Calculations on FeSb2 (I4/mcm) with r2SCAN meta-GGA yield a calculated electronic band gap E_g with SOC included of 0.00 eV. Measurements on FeSb2 (marcasite, Pnnm) find a band gap of 0.03 eV (single crystal, electrical resistivity).
Calculations on RbAcHgO3 (P21/m) with r2SCAN meta-GGA yield a formation energy relative to the convex hull of 52 meV atom⁻¹, a cohesive energy (E_coh) of 4.26 eV/atom, a D_calc of 6.75 g/cc and an energy of formation including the spin-orbit interaction of -2.060 eV/atom.
With r2SCAN+U, we obtain for Ti2WO6 (C2/m) an E_VBM − E_VBM(opposite spin) of 2.22 eV and an opposite-spin conduction band edge above the CBM of 0.45 eV.
With r2SCAN+U, we obtain for monoclinic La2Ni2O5 (C2/c, #15) a La 5d electron count per atom (filled states) of 1.2, a centre of gravity of the occupied La 5d states with respect to the top of the valence band of -3.10 eV, a La 4f electron count per atom (filled states) of 0.2, a centre of gravity of the occupied La 4f states with respect to the top of the valence band of -2.15 eV, a Ni 3d electron count per atom (filled states) of 8.3 and a centre of gravity of the occupied Ni 3d states with respect to the top of the valence band of -2.40 eV.
With r2SCAN meta-GGA, we obtain for orthorhombic Pb3Y2Sn3S12 (Pmc21, #26) a distance between the nearest tin and sulfur atoms of 2.44 Å, a distance between the nearest yttrium and sulfur atoms of 2.78 Å and a distance between the nearest lead and sulfur atoms of 2.89 Å.
With r2SCAN+U, we obtain for LiTi2O4 (C2/m) a mean net atomic charge of Li from Bader analysis of 0.90 e, a mean net atomic charge of Ti from Bader analysis of 2.20 e and a mean net atomic charge of O from Bader analysis of -1.33 e.
Calculations on AlAsS4 (I222) with r2SCAN+rVV10 yield a mean net atomic charge of Al from Bader analysis of 2.35 e, a mean net atomic charge of As from Bader analysis of 1.19 e and a mean net atomic charge of S from Bader analysis of -0.89 e.
Calculations on tetragonal ordered Ba0.5Ca0.5Mg (P4/mmm, #123) with r2SCAN meta-GGA yield an elastic stiffness constant C11 of 27.3 GPa, an elastic stiffness constant C12 of 17.5 GPa, an elastic stiffness constant C13 of 15.4 GPa, an elastic stiffness constant C33 of 33.0 GPa, an elastic stiffness constant C44 of 17.9 GPa and an elastic stiffness constant C66 of 24.1 GPa.
Calculations on the 193Ir Mössbauer resonance in tetragonal ZrTaIr6 (P4/mmm, #123) with r2SCAN meta-GGA yield an average isomer shift relative to Ir metal of 0.55 mm/s.
Calculations on orthorhombic ScPtCu (Cmcm, #63) with r2SCAN meta-GGA yield a Sc 3d electron count per atom (filled states) of 1.8, a centre of gravity of the occupied Sc 3d states with respect to the Fermi energy of -2.86 eV, a Pt 5d electron count per atom (filled states) of 9.1, a centre of gravity of the occupied Pt 5d states with respect to the Fermi energy of -3.63 eV, a Cu 3d electron count per atom (filled states) of 9.8 and a centre of gravity of the occupied Cu 3d states with respect to the Fermi energy of -2.67 eV.
Calculations on rhombohedral BaIn2Sn9 (R-3m, #166) with r2SCAN meta-GGA yield a density of states at the Fermi energy of 0.51 per eV per atom.
Calculations on monoclinic AgCuO2 (C2/m, #12) with r2SCAN meta-GGA yield a principal component of the electric field gradient at the oxygen site of -7.73 ×10²¹ V/m², an O quadrupolar asymmetry parameter η_Q of 0.11, an abs(C_Q) for O of 4.79 MHz and a highest-frequency O NQR line of 1.43 MHz.
With r2SCAN meta-GGA, we obtain for Zr2PtAl3 (R-3m) an imaginary dielectric function ε_2 (interband only) at 3 eV of 12 and an imaginary dielectric function ε_2 (interband only) at 5 eV of 13.
Calculations on hexagonal ordered SrAgAs0.5P0.5 (P-6m2, #187) with r2SCAN meta-GGA yield a K/G of 1.58, a longitudinal speed of sound of 4.35 km/s, a shear wave velocity of 2.55 km/s, an average speed of sound of 2.82 km/s, a Debye temperature θ_D of 291 K and a minimum lattice contribution to the thermal conductivity of 0.63 W/m-K.
Calculations on tetragonal RbAu4TlP2 (I-4, #82) with r2SCAN+SOC yield a spin-orbit-induced spin splitting in the valence band of 58 meV, a coefficient α of the SOC-induced valence-band spin splitting of 0.31 eV Å and a spin-orbit-induced spin splitting in the conduction band of 270 meV.
With r2SCAN+U, we obtain for Bi2MgFeO6 (R3) a mean net atomic charge of Bi from Bader analysis of 2.04 e, a mean net atomic charge of Mg from Bader analysis of 1.76 e, a mean net atomic charge of Fe from Bader analysis of 1.90 e and a mean net atomic charge of O from Bader analysis of -1.29 e.
Calculations on TaMo3 (Immm) with r2SCAN meta-GGA yield a mean imaginary part of the interband dielectric function from 800 to 2500 nm of 34.
With r2SCAN meta-GGA, we obtain for rhombohedral Y2NS (R-3m, #166) a fraction of incident sunlight absorbed by an opaque specimen of 52 %, a daylight transmittance of a 10 nm film of 78 %, a width of the hyperbolic frequency range of 0.23 eV and a mean imaginary part of the interband dielectric function from 800 to 2500 nm of 8.6.
Calculations on CdH10C8O12 (P-1) with r2SCAN+rVV10 yield an elastic stiffness constant C11 of 69.8 GPa, an elastic stiffness constant C12 of 42.7 GPa, an elastic stiffness constant C13 of 20.9 GPa, an elastic stiffness constant C22 of 64.3 GPa, an elastic stiffness constant C23 of 27.8 GPa and an elastic stiffness constant C33 of 47.3 GPa.
With r2SCAN shifted to the HSE06 gap, we obtain for monoclinic BaSc2Ge3O10 (P21/m, #11) a refractive index n (λ → ∞) of 1.83, an ion-clamped dielectric constant of 3.34, an index of refraction n for 589 nm light of 1.85, a double refraction at long wavelengths of 0.049, a Δn(589 nm) of 0.053 and an Abbe value of 46.
Calculations on tetragonal La2Ni4AgSb3 (P-4m2, #115) with r2SCAN meta-GGA yield a bare plasma frequency ω_pl of 3.19 eV, a Fermi velocity v_F (rms) of 4.24 ×10⁵ m/s, a resistivity–mean free path product (ρλ) of 22.1 ×10⁻¹⁶ Ω m², a lowest Drude plasma frequency of 1.79 eV, a max. plasma freq. of 3.70 eV and a product of resistivity and electron mean free path along the most favourable axis of 16.7 ×10⁻¹⁶ Ω m².
With r2SCAN meta-GGA, we obtain for orthorhombic CaAgSi2 (Cmcm, #63) a mean net atomic charge of Ca from Bader analysis of 1.40 e, a mean net atomic charge of Ag from Bader analysis of -0.36 e and a mean net atomic charge of Si from Bader analysis of -0.52 e.
Calculations on monoclinic Sr2GdOsO6 (C2/m, #12) with r2SCAN meta-GGA yield a distance between the nearest osmium and oxygen atoms of 1.97 Å, a distance between the nearest gadolinium and oxygen atoms of 2.25 Å and a distance between the nearest strontium and oxygen atoms of 2.53 Å.
With r2SCAN meta-GGA, we obtain for tetragonal Ni6AlGe (P4/mmm, #123) a mean imaginary part of the interband dielectric function from 800 to 2500 nm of 60.
Calculations on orthorhombic Cu5ZnSi (Cmcm, #63) with r2SCAN meta-GGA yield a density of states at the Fermi energy of 0.20 per eV per atom.
With r2SCAN+U, we obtain for tetragonal Ag2VF6 (P42/mnm, #136) a m_h* (ab plane) of 9.8 m_e and a m_h* (∥ c) of 12 m_e.
Calculations on CoNi2 (Immm) with r2SCAN meta-GGA yield an elastic stiffness constant C44 of 153 GPa, an elastic stiffness constant C55 of 38.3 GPa and an elastic stiffness constant C66 of 146 GPa.
Calculations on rhombohedral Sc4NiRh2Ag (R-3m, #166) with r2SCAN meta-GGA yield an imaginary dielectric function ε_2 (interband only) at 3 eV of 9.0 and an imaginary dielectric function ε_2 (interband only) at 5 eV of 11.
Calculations on orthorhombic Zr5In6 (Immm, #71) with r2SCAN meta-GGA yield a mean imaginary part of the interband dielectric function from 800 to 2500 nm of 40.
Calculations on monoclinic RbK5H6 (C2/m, #12) with r2SCAN meta-GGA yield a mean net atomic charge of Rb from Bader analysis of 0.76 e, a mean net atomic charge of K from Bader analysis of 0.79 e and a mean net atomic charge of H from Bader analysis of -0.78 e.
Calculations on monoclinic HfSi2O6 (C2/c, #15) with r2SCAN meta-GGA yield an elastic stiffness constant C11 of 180 GPa, an elastic stiffness constant C12 of 87.3 GPa, an elastic stiffness constant C13 of 41.2 GPa, an elastic stiffness constant C22 of 196 GPa, an elastic stiffness constant C23 of 63.4 GPa and an elastic stiffness constant C33 of 200 GPa.
With r2SCAN meta-GGA, we obtain for triclinic KMg(SO4)2 (P-1, #2) a net spin moment of 0.08 Bohr magnetons per atom.